Simulation summary

HSE06 gives As2 Ge1 Zn1 [R3m, No. 160] a calculated band gap of 0.00 eV. When As2 Ge1 Zn1 (chalcopyrite, I-42d) is measured, the band gap is 1.15 eV (300 K). PBEsol predicts that Ce1 Ge2 Lu1 Mg1 [Cmmm, No. 65] has a formation energy of -0.69 eV/atom. EAM (force field) predicts that FePtPdNi [R3m] has a shear modulus (Hill average) of 55.91 GPa, a Young's modulus (Hill average) of 151.8 GPa, an elastic constant C11 of 280.0 GPa, an elastic constant C12 of 147.9 GPa, an elastic constant C13 of 117.3 GPa and an elastic constant C33 of 271.7 GPa. r2SCAN gives a sheet of MnCl2 (remark: without LO-TO splitting) a highest zone-center phonon of 288 cm-1. r2SCAN+rVV10 predicts that Re1 Se4 Zr1 [P6̄m2, No. 187] has a density of states within about 0.2 eV of the Fermi level of 0.582 states/eV per atom. PET-OMat-S (machine-learned potential) gives TiNbAl6 [Cmmm] (-1.5% uniaxial strain along [100], other dimensions held) an energy relative to the unstrained cell of 3.067 meV/atom and a uniaxial stress, positive in tension of -4.240 GPa. optB88-vdW gives B1 ZrN a formation energy of -2.19 eV/atom. Experiment gives it a formation enthalpy of -368.4 kJ/mol (298 K). HSE06@PBE predicts that Br2 Cd1 Cl2 Zn1 [Cm, No. 8] (+3% biaxial strain in the (100) plane, other dimensions held) has a calculated band gap of 4.11 eV. SCAN gives Ge3 O16 Sn9 [C222, No. 21] (on the lattice of Sn9Pb3O16) (remark: doubtful) a hole mass (harmonic mean over directions) of 1.652 m_e. rev-vdW-DF2 gives CsRbNaScF6 [P4/nmm] a bulk modulus of 40 GPa. SevenNet-0 (machine-learned potential) gives Co1 Cu1 Si2 W8 [P422, No. 89] (remark: without LO-TO splitting) a highest zone-center phonon of 466 cm-1. PBEsol predicts that Ag1 Ba1 Ge1 Li1 Se4 [I4̄, No. 82] (+3% uniaxial strain along [001], other dimensions held) has an energy relative to the unstrained cell of 2.883 meV/atom and a uniaxial stress, positive in tension of 1.175 GPa. PET-MAD-S 1.6 (machine-learned potential) gives Au5 Bi1 [R32, No. 155] (+1.6% uniaxial strain along [1-100], other dimensions held) (remark: doubtful: it relaxed to a cell whose proportions differ from the given one's by over 8%) an energy relative to the unstrained cell of 1.867 meV/atom and a uniaxial stress, positive in tension of 1.859 GPa. r2SCAN predicts that Hf2 Mo1 N3 [P3̄m1, No. 164] (+1.2% biaxial strain in the (0001) plane) (remark: doubtful) has an energy relative to the unstrained cell of 2.047 meV/atom. PET-MAD-S 1.6+D3(BJ) (machine-learned potential) predicts that Hf3Si3N8 [P-6] has a bulk modulus of 143 GPa. PBE predicts that As4 Ge1 Na2 Zn3 [C222, No. 21] has a volume of 22.8 Å³/atom. PBE predicts that Br6 Cs2 Pb1 Zn1 [P4/mmm, No. 123] (remark: doubtful: it includes the strain energy of another functional's geometry) has a formation energy of -1.43 eV/atom. PBE+D3(BJ) predicts that Mo4S7Se [P3m1] (at 1 GPa) has a change in volume of -1.816 %. optB88-vdW predicts that C1 N5 Nb6 [C2/m, No. 12] has a calculated band gap of 0.00 eV. GFN1-xTB (tight binding) predicts that Mo4 S1 Se7 [Cm, No. 8] (+2.4% biaxial strain in the (100) plane, other dimensions held) (remark: doubtful: it relaxed to a cell whose proportions differ from the given one's by over 8%) has an electron effective mass of 0.93 m_e. PET-OMat-S (machine-learned potential) gives Ga1 In2 P3 [P3m1, No. 156] a formation energy of -0.27 eV/atom. r2SCAN gives Cr1 Li2 O4 Sr1 [P3₁21, No. 152] a largest spin moment on one atom of 1.860 μB. MACE-MPA-0+D3(BJ) (machine-learned potential) gives Li2ClI [P4mm] (remark: without LO-TO splitting) a highest zone-center phonon of 368 cm-1. EAM (force field) gives gamma-TiCu (+1.5% biaxial strain in the (110) plane, other dimensions held) an energy relative to the unstrained cell of 5.119 meV/atom and a mean in-plane stress, positive in tension of 3.530 GPa. r2SCAN gives Ge1 O8 Si3 [P2/m, No. 10] a calculated band gap of 4.81 eV. LDA gives perovskite KCoF₃ (remark: not the ground state) a largest spin moment on one atom of 2.553 μB. In experiments on KCoF3 (Pm-3m), the ordered moment is 3.3 μB (perovskite, for Co). rigid-ion Morse (force field) predicts that Ba2 O6 Ti1 Zr1 [P4/mmm, No. 123] (at 4.5 GPa) has a volume of 13.5 Å³/atom. GFN1-xTB (tight binding) predicts that Al2 B1 In1 P4 [P3m1, No. 156] has a volume of 20.3 Å³/atom. PBE+D3(BJ) predicts that Ge2CO2 [I-4m2] (-2.4% biaxial strain in the (001) plane) has a static dielectric constant of 8.6. PBEsol predicts that Al5 As3 Ga1 P3 [P3m1, No. 156] (+1% biaxial strain in the (0001) plane) (remark: without LO-TO splitting) has a highest zone-center phonon of 450 cm-1. PBEsol predicts that C1 F1 K1 O3 Sr1 [P6̄m2, No. 187] (+1.5% uniaxial strain along [0001], other dimensions held) has an electron effective mass of 0.61 m_e. PBE gives MgO [F-43m] a volume of 12.2 Å³/atom. When MgO (Fm-3m) is measured, the volume is 9.35 Å³/atom (300 K, diffraction).